Crystal  Space group  System  Functional  Result  measured
rhombohedral ordered Ta1.5Nb1.5Ge  No. 155  -  PBEsol  unit-cell edge length a 7.228 Å; c-axis lattice parameter 8.855 Å; crystallographic density D_x 12.02 g/cm3; average nearest-neighbor distance 2.630 Å  -
tetragonal PbBi2La  No. 123  -  PBEsol  unit-cell edge length a 5.093 Å; c-axis lattice parameter 4.608 Å; crystallographic density D_x 10.62 g/cm3; average nearest-neighbor distance 3.434 Å  -
Ba4Ti2PtO10  Cmce  -  PBEsol  unit-cell edge length a 5.742 Å; unit-cell parameter b 13.27 Å; c-axis lattice parameter 13.04 Å; crystallographic density D_x 6.684 g/cm3; average nearest-neighbor distance 2.105 Å; shortest bond length from O to its first coordination sphere 1.784 Å  a = 5.77, b = 13.33, c = 13.09 Å (on the paper's own axes)
orthorhombic ordered Hf0.25Zr0.75O2  No. 25  biaxial ε_∥ = +1.5%, (010) plane  PBE  unit-cell edge length a 3.672 Å; unit-cell parameter b 7.148 Å; c-axis lattice parameter 5.357 Å; crystallographic density D_x 6.852 g/cm3; average nearest-neighbor distance 2.067 Å; shortest bond length from Hf to its first coordination sphere 2.058 Å  -
Cd3Hg3S4Se2  Cm  -  PBEsol  unit-cell edge length a 21.88 Å; unit-cell parameter b 4.205 Å; c-axis lattice parameter 6.845 Å; crystallographic density D_x 6.461 g/cm3; average nearest-neighbor distance 2.552 Å; β (conventional cell) 90.02 degrees  -
tetragonal Fe2NaRb2F7  No. 139  -  PBE+U  unit-cell edge length a 4.240 Å; c-axis lattice parameter 21.74 Å  -
trigonal TiSeTe  No. 164  biaxial ε_∥ = +2%, (0001) plane  PBE+D3(BJ)  unit-cell edge length a 3.636 Å; c-axis lattice parameter 12.58 Å; crystallographic density D_x 5.866 g/cm3; average nearest-neighbor distance 2.637 Å; shortest bond length from Te to its first coordination sphere 2.807 Å; longest Te–neighbour distance in the first coordination sphere 2.807 Å  unstrained TiSeTe (CdI2 type, P-3m1): density = 5.79 g/cm³ (X-ray diffraction)
monoclinic WSSe  No. 8  biaxial ε_∥ = +0.8%, (100) plane  PBE+D3(BJ)  unit-cell edge length a 25.53 Å; unit-cell parameter b 3.242 Å; c-axis lattice parameter 5.612 Å; crystallographic density D_x 8.644 g/cm3; average nearest-neighbor distance 2.454 Å; shortest bond length from W to its first coordination sphere 2.408 Å  -
monoclinic VCrS4  No. 10  biaxial ε_∥ = -3%, (001) plane  PBE+D3(BJ)  unit-cell edge length a 5.283 Å; unit-cell parameter b 3.053 Å; c-axis lattice parameter 5.781 Å; crystallographic density D_x 4.118 g/cm3; average nearest-neighbor distance 2.297 Å; shortest bond length from V to its first coordination sphere 2.306 Å  -
rhombohedral Hg3Cd5S7Se  No. 160  -  PBE  unit-cell edge length a 4.236 Å; c-axis lattice parameter 83.03 Å; crystallographic density D_x 5.664 g/cm3; average nearest-neighbor distance 2.585 Å  -
tetragonal SiGe5  No. 119  pressure: 4.5 GPa  PBEsol  unit-cell edge length a 3.925 Å; c-axis lattice parameter 16.56 Å; crystallographic density D_x 5.093 g/cm3; average nearest-neighbor distance 2.392 Å; shortest bond length from Ge to its first coordination sphere 2.376 Å; longest Ge–neighbour distance in the first coordination sphere 2.413 Å  -
orthorhombic ordered W0.5Mo0.5O2  No. 65  under uniaxial strain of -0.75% in the [010] direction  PBE  unit-cell edge length a 7.009 Å; unit-cell parameter b 6.991 Å; c-axis lattice parameter 2.727 Å; crystallographic density D_x 8.546 g/cm3; average nearest-neighbor distance 1.973 Å; shortest bond length from W to its first coordination sphere 1.959 Å  -